Computed values

HSE06@PBE run on In3GaAlP2As3 [Cm] finished: calculated band gap = 1.10 eV
GGA-PBE run on In2Al4N5P [P3m1], +0.5% biaxial strain in the (0001) plane finished: calculated band gap = 0.00 eV
r²SCAN run on O4 Ru1 V1 [#65], -2.4% [001] uniaxial strain finished: calculated band gap = 0.00 eV
HSE06@PBE run on Ge1 N4 Si1 Zn2 [#7], ε_biax = +2% in the (001) plane, all other strains zero finished: calculated band gap = 3.82 eV
PBE0@PBE run on Al1 Ga1 N2 [#8], under biaxial strain of +1% in the (100) plane finished: calculated band gap = 4.82 eV
BLYP run on tungsten trioxide [#221], under biaxial strain of -0.75% in the (001) plane finished: calculated band gap = 0.46 eV; vs lab value: unstrained WO3 (P21/c): band gap 2.8 eV (approximate)
DFT-LDA run on Ge3 Pt1 Si1 Ti3 [#6], in the PtNi3SiGe3 lattice finished: calculated band gap = 0.00 eV
GGA-PBE run on Br1 Cl1 Na2 [#166] finished: calculated band gap = 4.17 eV
r²SCAN run on gallium antimonide [#205], under 2 GPa finished: calculated band gap = 0.00 eV; vs lab value: GaSb (cubic, F-43m) at ambient pressure: band gap 0.72 eV (300 K)
GGA-PBE run on Co1 Cu1 [#156], under biaxial strain of +0.75% in the (0001) plane finished: calculated band gap = 0.00 eV
HSE06@PBE run on wurtzite zinc oxide, under 5 GPa finished: calculated band gap = 2.54 eV; vs lab value: ZnO (P63mc) at ambient pressure: band gap 3.4 eV
HSE06@PBE run on clinopyroxene MgGeO3 [C2/c], at 6 GPa finished: calculated band gap = 4.34 eV; vs lab value: MgGeO3 (Pbca) at ambient pressure: optical gap 5.68 eV (polycrystal, 295 K, diffuse reflectance)
LAK run on AgInPCl [P3m1] finished: calculated band gap = 1.52 eV
GW (G₀W₀@PBEsol) run on Al4P3As [P-4m2], +1.5% biaxial strain in the (001) plane finished: calculated band gap = 2.01 eV
HSE06@PBE run on Al1 As1 In1 P1 [#160], under biaxial strain of +1% in the (0001) plane finished: calculated band gap = 1.51 eV
HSE06@PBE run on Li2 Nb1 O6 Ta1 [#146], under biaxial strain of +0.5% in the (11-20) plane finished: calculated band gap = 5.41 eV